Calculated properties

formula  symmetry  system  measured  functional  cell volume per atom [Å³ per atom]
CaZn5O6  P3m1  -  -  DFT (r2SCAN)  13
tetragonal Zr<sub>5</sub>Te<sub>4</sub>  I4/m  -0.8% (001) biaxial strain  unstrained Zr5Te4 (I4/m): volume = 24.74 Å³/atom (293 K, diffraction)  DFT (r2SCAN)  25
trigonal NaInHfF<sub>6</sub>  P312  +3% (10-10) biaxial strain  -  hybrid DFT (HSE06)  20
triclinic Cd<sub>4</sub>ZnHgS<sub>6</sub>  P1  -  -  DFT (r2SCAN)  24
tetragonal YRu<sub>4</sub>Pb<sub>6</sub>  I-42m  -  -  DFT (PBEsol)  22
tetragonal Ti<sub>2</sub>CrN<sub>3</sub>  I4/mmm  -2.25% (001) biaxial strain  -  DFT-LDA  9
monoclinic PdSn<sub>3</sub>P<sub>4</sub>  Pc  -  -  DFT (PBEsol)  24
Fe5Co3NiPd  Cm  -0.75% uniaxial strain along [010]  -  EAM (force field)  12